Calculated properties

Within r2SCAN meta-GGA, a Sb dopant on a Se site in a sheet of In$_{2}$SSe (site fraction 1/8) (remark: doubtful) is found to have a valence band maximum below the vacuum level of 6.1 eV.
Within r2SCAN meta-GGA, the (11-20) surface of wurtzite InN in P63mc (9.0 Å film) (remark: doubtful: it includes the strain energy of another functional's geometry) is found to have a surface formation energy of 1.5 J/m².
the CoPtSi$_{4}$ (11$\bar{2}$0) surface in R$\bar{3}$m (3.9 Å slab) was studied in r2SCAN meta-GGA, where its E$_{vac}$ − E$_{F}$ equals 4.8 eV.
the NaCl-type BaO (110) surface (5.9 Å slab) was studied in HSE06@PBE, where its valence band maximum below the vacuum level equals 3.7 eV. When BaO (Fm-3m) is measured, the ionisation energy is 5 eV (photoemission threshold).
A (11-20) film of MgSiAs2 (about 10 Å thick (on the ordered crystal's own axes), with Sb for the outermost As) was studied in HSE06 hybrid DFT, where its conduction band minimum below the vacuum level equals 4.2 eV.
Within MACE-MPA-0 (machine-learned potential), a neutral P vacancy defect (site 2 of 2) in Al$_{4}$AsP$_{2}$Sb in P1 (32-atom cell, chemical potentials of the pure elements) is found to have a defect formation enthalpy ΔH$_{f}$ of 3.4 eV.
the NaCl-type LaSe (110) surface (10.6 Å slab) was studied in DFT-LDA, where its DOS within ~0.2 eV of E$_{F}$ equals 0.727 states/eV per atom.
Within GGA-PBEsol, the Ga$_{4}$Ni$_{3}$ (001) surface in C2/m (13.7 Å slab) is found to have a DOS within ~0.2 eV of E$_{F}$ of 0.494 states/eV per atom.
Within HSE06 hybrid DFT, a vanadium dopant on a Si site (site 1 of 2) in N$_{8}$Si$_{5}$Zr in I$\bar{4}$ (site fraction 1/10) is found to have a calculated HOMO-LUMO gap of 2.234 eV and a largest on-site spin moment of 0.958 Bohr magnetons.
N$_{2}$ScTi in P4/mmm was studied in rSCAN, where its DOS within ~0.4 eV of E$_{F}$ equals 0.274 states/eV per atom.
A neutral Ni-on-Zn antisite in L10 NiZn in P4/mmm (under +3% of biaxial strain in the (001) plane, 32-atom cell) was studied in GGA-PBE, where its average nearest-neighbor outward relaxation at the defect site equals -0.021 Å and its largest host-atom relaxation distance equals 0.055 Å.
Within MACE-MPA-0 (machine-learned potential), B$_{6}$Ba$_{3}$GeO$_{16}$Sn in P1 is found to have a Voigt–Reuss–Hill shear modulus of 29.61 GPa, a VRH Young's modulus of 77.27 GPa, a highest phonon frequency at q = 0 for the cell used in the calculation of 1313 cm-1, an alloy formation enthalpy from the P$\bar{1}$ parent compounds Ba$_{3}$B$_{6}$Ge$_{2}$O$_{16}$ and Ba$_{3}$B$_{6}$Sn$_{2}$O$_{16}$ of 6.374 meV/atom, a Hill-averaged Poisson ratio of 0.305 and a longitudinal acoustic velocity (polycrystalline average) of 4.867 km s⁻¹.
Al$_{2}$CdO$_{2}$S$_{2}$ in Imma was studied in SCAN (remark: doubtful: it includes the strain energy of another functional's geometry), where its E$_{form}$ equals -1.7 eV per atom.
the zinc-blende BP (110) surface in F$\bar{4}$3m (8.0 Å slab) was studied in WC (remark: doubtful: it includes the strain energy of another functional's geometry), where its surface formation energy equals 2.2 J/m².
the AsISn$_{2}$ (11$\bar{2}$0) surface in R$\bar{3}$m (6.4 Å slab) was studied in PET-MAD-S 1.6 (machine-learned potential), where its surface formation energy equals 0.4 J/m².
Within PBE0@PBE, Ga2TeSe in P-3m1 is found to have a calculated smallest direct gap of 1.698 eV. Experimentally, GaTe0.5Se0.5 (alloy, monoclinic, C2/m) has a band gap of 1.8 eV (nanostructure, photoluminescence).